DFT results

| Formula | Space group | Case | Theory | Remark | Result | experiment |
|---|---|---|---|---|---|---|
| La2CaSe4 | P2/m | point defect Bi_{Ca}, 1 in every 4 substituted | SevenNet-0 (machine-learned potential) | - | substitutional energy 3.62 eV | - |
| BiCa2As | P4/mmm | neutral point defect Bi_{i}, vs. pure elements, 32 atoms/cell | SCAN+rVV10 | doubtful: it includes the strain energy of another functional's geometry | defect formation energy 2.16 eV | - |
| NiHfSi3 | Cmmm | (010) face, d_slab = 10.1 Å | PBEsol | - | DOS near EF (about ±0.2 eV) 0.486 states/eV per atom | - |
| Cu2GdGe2 | I4/mmm | (100) face, d_slab = 4.0 Å | r2SCAN | doubtful | DOS near EF (about ±0.2 eV) 0.309 states/eV per atom | - |
| TaHfCN | R-3m | - | HSE06 | doubtful: it includes the strain energy of another functional's geometry | heat of formation -1.17 eV atom⁻¹ | - |
| Ca3RhGa3Ge2 | P-62m | (10-10) surface, 17.8 Å film | optB88-vdW | - | WF 2.60 eV | - |
| SbSeCl | - | point defect S_{Cl} in a sheet, 1 in every 12 substituted | r2SCAN | - | calculated widest band gap in the vicinity of the Fermi level 1.417 eV; calculated HOMO-LUMO energy gap ΔEHL 0.000 eV | - |
| Zn3Hg2SeTe4 | R3m | - | Stillinger-Weber (force field) | - | elastic constant C44 16.95 GPa; ν_VRH 0.334; polycrystalline longitudinal sound velocity 3.341 km s⁻¹; transverse elastic wave velocity in the polycrystal 1.668 km s⁻¹; Debye temperature from elastic constants 180.7 K | - |
| Si | Ia-3 | point defect Ge_{Si}, 1 in every 64 substituted | LDA | doubtful: it includes the strain energy of another functional's geometry | substitutional energy 0.16 eV | - |
| HgK4P2 | R-3m | - | r2SCAN | - | volume 35.8 A^3/atom | volume 35.78 Å³/atom (diffraction) |
| Y5InAl2 | Fmmm | neutral Y vacancy (9-fold site), 32-atom cell, from the pure elements | PBEsol | - | defect formation energy 2.47 eV | - |
| U2RuGa8 | P4/mmm | - | HISS | not the ground state | DOS near EF (about ±0.4 eV) 0.262 states/eV per atom; near-EF spin polarization -12.25 %; largest single-site spin moment (m_max) 2.373 μ_B | - |